Calculated properties

SevenNet-0 (machine-learned potential) predicts that Hf2TiNbO8 (#1) has a mean atomic volume of 11.1 Å³ per atom.
DFT-r2SCAN gives YSc2In2N5 (#65) a mean atomic volume of 12.7 Å³ per atom.
DFT-PBE predicts that trimagnesium diarsenide (#224) has a mean atomic volume of 24.1 Å³ per atom. In experiments on it, the volume is 22.70 Å³/atom (diffraction).
PET-MAD-S 1.6 (machine-learned potential) gives TiTaNb5N7 (#107) (under 8 GPa) a mean atomic volume of 10.3 Å³ per atom.
DFT-PBE gives NiAs-type MoN (P63/mmc) a mean atomic volume of 10.1 Å³ per atom. When MoN (P63mc) is measured, the volume is 10.01 Å³/atom (diffraction).
PET-OMAD-S (machine-learned potential) gives SnCSi (#156) a mean atomic volume of 17.9 Å³ per atom.
SevenNet-l3i5 (machine-learned potential) gives Fe3Ni3AlSb (#38) ((001)-plane biaxial strain: +1.5%) a mean atomic volume of 12.7 Å³ per atom.
DFT-PBE predicts that PbVNAs (#156) has a mean atomic volume of 19.1 Å³ per atom.